Calculated properties

In8La2SrBa5 in I4/mmm was studied in r²SCAN, where its lattice parameter a equals 5.885 Å, its c lattice constant equals 33.29 Å, its mass density equals 5.675 g/cm^3, its average nearest-neighbor distance ⟨dNN⟩ equals 3.539 Å, its d_min(Ba–first shell) equals 3.564 Å and its longest Ba bond length in the first coordination shell equals 4.323 Å.

Within PBEsol, AlMn2B2 MAB phase (+2.4% (100) biaxial strain) is found to have a lattice parameter a of 2.826 Å, a length of lattice vector b of 11.26 Å, a c lattice constant of 2.865 Å, a mass density of 5.773 g/cm^3, an average nearest-neighbor distance ⟨dNN⟩ of 2.001 Å and a d_min(Al–first shell) of 2.311 Å. Experimentally, AlMn2B2 (Cmmm) has a = 2.923, b = 11.07, c = 2.899 Å (powder X-ray diffraction, on the paper's own axes).

Within HSE06+D3, CH4 in I-43m (P = 1 GPa) (remark: doubtful: two programs disagree under rVV10) is found to have a lattice parameter a of 4.309 Å and a volume strain εV of -14.78 %.

Pb2BiScBa2O9 in Cmmm was studied in r²SCAN, where its lattice parameter a equals 5.935 Å, its length of lattice vector b equals 17.91 Å, its c lattice constant equals 4.238 Å, its mass density equals 8.015 g/cm^3 and its average nearest-neighbor distance ⟨dNN⟩ equals 2.220 Å.

Within r²SCAN, Ni3PdZr2HfSb4 in Pm (-1.6% (001) biaxial strain) is found to have a lattice parameter a of 6.690 Å, a length of lattice vector b of 4.127 Å, a c lattice constant of 7.576 Å, a mass density of 8.982 g/cm^3, an average nearest-neighbor distance ⟨dNN⟩ of 2.590 Å and a d_min(Hf–first shell) of 2.758 Å.

Within r²SCAN, Nb3TaP8 in P1 is found to have a lattice parameter a of 4.727 Å, a length of lattice vector b of 6.586 Å, a c lattice constant of 6.831 Å, a mass density of 6.111 g/cm^3, an average nearest-neighbor distance ⟨dNN⟩ of 2.456 Å and a d_min(Nb–first shell) of 2.576 Å.

Within HSE06, cubic MnKCl3 (-1% (111) biaxial strain) is found to have a lattice parameter a of 5.022 Å, a mass density of 2.628 g/cm^3, an average nearest-neighbor distance ⟨dNN⟩ of 2.714 Å, a d_min(Cl–first shell) of 2.511 Å, a longest Cl bond length in the first coordination shell of 2.511 Å and a strain perpendicular to the (111) plane of 0.877 %. Experiment gives unstrained MnKCl3 (tetragonal perovskite) a density of 2.67 g/cm³ (flotation in toluene).

Bi2InAu2 in P63/mmc was studied in r²SCAN, where its lattice parameter a equals 4.745 Å, its c lattice constant equals 13.49 Å, its mass density equals 11.70 g/cm^3 and its average nearest-neighbor distance ⟨dNN⟩ equals 2.870 Å.

ReMo2SSe5 in Cm was studied in r²SCAN+D3(BJ), where its lattice parameter a equals 5.676 Å, its length of lattice vector b equals 9.798 Å, its c lattice constant equals 6.680 Å, its mass density equals 7.489 g/cm^3, its average nearest-neighbor distance ⟨dNN⟩ equals 2.456 Å and its lattice parameter β (conventional cell) equals 106.0 deg.

Within r²SCAN+D3(BJ), SnTaHfSe6 in Cm (P = 4.5 GPa) is found to have a lattice parameter a of 13.28 Å, a length of lattice vector b of 3.610 Å, a c lattice constant of 8.632 Å, a mass density of 7.828 g/cm^3, an average nearest-neighbor distance ⟨dNN⟩ of 2.600 Å and a d_min(Ta–first shell) of 2.547 Å.

Within PBEsol, Al2PAs in Pmn21 (-2.4% axial strain in the [010] direction) is found to have a lattice parameter a of 3.972 Å, a length of lattice vector b of 13.29 Å, a c lattice constant of 6.483 Å, a mass density of 3.102 g/cm^3, an average nearest-neighbor distance ⟨dNN⟩ of 2.377 Å and a d_min(As–first shell) of 2.430 Å.

Within r²SCAN, TaRhAu in I4mm is found to have a lattice parameter a of 3.367 Å, a c lattice constant of 8.648 Å, a mass density of 16.29 g/cm^3, an average nearest-neighbor distance ⟨dNN⟩ of 2.710 Å, a d_min(Ta–first shell) of 2.681 Å and a longest Ta bond length in the first coordination shell of 3.367 Å.

Within r²SCAN, Ni3Ti2 in Cmcm is found to have a lattice parameter a of 13.27 Å, a length of lattice vector b of 4.426 Å, a c lattice constant of 4.304 Å, a mass density of 7.145 g/cm^3, an average nearest-neighbor distance ⟨dNN⟩ of 2.448 Å and a d_min(Ni–first shell) of 2.422 Å.

C2H6Zn in P21/c (at 2 GPa) was studied in r²SCAN+D3(BJ), where its lattice parameter a equals 6.491 Å, its length of lattice vector b equals 6.749 Å, its c lattice constant equals 7.504 Å, its mass density equals 2.189 g/cm^3, its average nearest-neighbor distance ⟨dNN⟩ equals 1.183 Å and its d_min(Zn–first shell) equals 1.924 Å.

Within r²SCAN, ScIn2AlGaN5 in Cm is found to have a lattice parameter a of 11.03 Å, a length of lattice vector b of 3.340 Å, a c lattice constant of 8.267 Å, a mass density of 5.504 g/cm^3, an average nearest-neighbor distance ⟨dNN⟩ of 1.997 Å and a lattice parameter β (conventional cell) of 119.0 deg.

Within r²SCAN, Al3Cu2 in I4/mmm is found to have a lattice parameter a of 2.747 Å, a c lattice constant of 18.20 Å, a mass density of 5.030 g/cm^3 and an average nearest-neighbor distance ⟨dNN⟩ of 2.605 Å.

CaSrRb2AsP in Pm (+3% axial strain in the [100] direction) was studied in HSE06, where its lattice parameter a equals 8.127 Å, its length of lattice vector b equals 5.216 Å, its c lattice constant equals 10.43 Å, its mass density equals 3.039 g/cm^3, its average nearest-neighbor distance ⟨dNN⟩ equals 3.166 Å and its d_min(As–first shell) equals 3.053 Å.

Cu2CdSnTe4 in I-42m (+3% uniaxial strain along [110]) was studied in r²SCAN, where its lattice parameter a equals 6.352 Å, its c lattice constant equals 12.14 Å, its mass density equals 5.890 g/cm^3, its average nearest-neighbor distance ⟨dNN⟩ equals 2.653 Å, its d_min(Te–first shell) equals 2.588 Å and its longest Te bond length in the first coordination shell equals 2.865 Å. When unstrained Cu2CdSnTe4 (I-42m) is measured, a = 6.198, c = 12.256 Å (powder). When unstrained Cu2CdSnTe4 (stannite, I-42m) is measured, the density is 6.127 g/cm³ (300 K, X-ray).

Within HSE06, CdH12TeO9 in R3 (at 4.5 GPa) is found to have a lattice parameter a of 9.027 Å, a c lattice constant of 8.506 Å, a mass density of 3.287 g/cm^3, an average nearest-neighbor distance ⟨dNN⟩ of 1.159 Å, a d_min(Cd–first shell) of 2.263 Å and a longest Cd bond length in the first coordination shell of 2.288 Å.

Within r²SCAN+D3(BJ), 2H-NbSe2 (+1% axial strain in the [11-20] direction) is found to have a lattice parameter a of 3.459 Å, a c lattice constant of 12.88 Å, a mass density of 6.200 g/cm^3, an average nearest-neighbor distance ⟨dNN⟩ of 2.595 Å, a d_min(Se–first shell) of 2.595 Å and a longest Se bond length in the first coordination shell of 2.603 Å. Experimentally, unstrained NbSe2 (hexagonal, P63/mmc) has a = 3.45 Å and a density of 6.3 g/cm³ (298 K).

Within PBEsol, AlB2N2As in Imm2 is found to have a lattice parameter a of 2.610 Å, a length of lattice vector b of 10.53 Å, a c lattice constant of 4.316 Å, a mass density of 4.245 g/cm^3 and an average nearest-neighbor distance ⟨dNN⟩ of 1.810 Å.

Heusler FeCo2Ge in Fm-3m was studied in PBEsol, where its lattice parameter a equals 5.666 Å, its mass density equals 8.998 g/cm^3 and its average nearest-neighbor distance ⟨dNN⟩ equals 2.453 Å. In experiments on it, a = 5.743 Å (powder X-ray diffraction).

Within PBEsol, Cu16RuCo in C2/m is found to have a lattice parameter a of 8.377 Å, a length of lattice vector b of 7.574 Å, a c lattice constant of 7.177 Å, a mass density of 9.496 g/cm^3, an average nearest-neighbor distance ⟨dNN⟩ of 2.507 Å and a lattice parameter β (conventional cell) of 115.3 deg.

Within HSE06, Al4CaBaO8 in Pm (-0.75% (100) biaxial strain) is found to have a lattice parameter a of 5.648 Å, a length of lattice vector b of 3.800 Å, a c lattice constant of 7.396 Å, a mass density of 4.402 g/cm^3, an average nearest-neighbor distance ⟨dNN⟩ of 1.965 Å and a d_min(Ca–first shell) of 2.475 Å.

Within PBEsol, CoRhTiGe in R3m is found to have a lattice parameter a of 4.207 Å, a c lattice constant of 10.27 Å, a mass density of 8.940 g/cm^3, an average nearest-neighbor distance ⟨dNN⟩ of 2.553 Å, a d_min(Co–first shell) of 2.543 Å and a longest Co bond length in the first coordination shell of 2.587 Å.

Within r²SCAN, Pt3Ru in P4/nmm (P = 2.5 GPa) is found to have a lattice parameter a of 2.730 Å, a c lattice constant of 15.84 Å, a mass density of 19.31 g/cm^3, an average nearest-neighbor distance ⟨dNN⟩ of 2.697 Å, a d_min(Ru–first shell) of 2.598 Å and a longest Ru bond length in the first coordination shell of 2.755 Å.

Sn4Si3Ge in P3m1 (+0.75% (0001) biaxial strain) was studied in HSE06, where its lattice parameter a equals 4.292 Å, its c lattice constant equals 13.88 Å, its mass density equals 4.737 g/cm^3, its average nearest-neighbor distance ⟨dNN⟩ equals 2.498 Å, its d_min(Sn–first shell) equals 2.618 Å and its longest Sn bond length in the first coordination shell equals 2.846 Å.

Within r²SCAN, PtGe2 in Pnnm is found to have a lattice parameter a of 5.768 Å, a length of lattice vector b of 6.231 Å, a c lattice constant of 2.954 Å, a mass density of 10.65 g/cm^3 and an average nearest-neighbor distance ⟨dNN⟩ of 2.505 Å. As measured, it has a = 5.779, b = 6.197, c = 2.914 Å (diffraction, on the paper's own axes).

ZnCu2O4 in I41/a (-2.4% (001) biaxial strain) was studied in r²SCAN, where its lattice parameter a equals 5.220 Å, its c lattice constant equals 9.660 Å, its mass density equals 6.472 g/cm^3, its average nearest-neighbor distance ⟨dNN⟩ equals 1.855 Å, its d_min(Cu–first shell) equals 1.818 Å and its longest Cu bond length in the first coordination shell equals 1.841 Å.

Al3AgNiRh in Amm2 was studied in r²SCAN, where its lattice parameter a equals 2.969 Å, its length of lattice vector b equals 4.276 Å, its c lattice constant equals 12.87 Å, its mass density equals 7.120 g/cm^3 and its average nearest-neighbor distance ⟨dNN⟩ equals 2.530 Å.

PtCoLa2O6 in P21/c (non-spin-polarized) was studied in PBEsol, where its lattice parameter a equals 5.499 Å, its length of lattice vector b equals 5.655 Å, its c lattice constant equals 9.446 Å, its mass density equals 8.715 g/cm^3 and its average nearest-neighbor distance ⟨dNN⟩ equals 2.046 Å. As measured, PtCoLa2O6 (P21/c) has a = 5.574, b = 5.669 Å (130 K, time-of-flight neutron powder diffraction, on the paper's own axes).

Within r²SCAN, Ga3InSb3As in R3m (-3% axial strain in the [11-20] direction) is found to have a lattice parameter a of 4.333 Å, a c lattice constant of 42.60 Å, a mass density of 5.608 g/cm^3, an average nearest-neighbor distance ⟨dNN⟩ of 2.586 Å, a d_min(Ga–first shell) of 2.454 Å and a longest Ga bond length in the first coordination shell of 2.654 Å.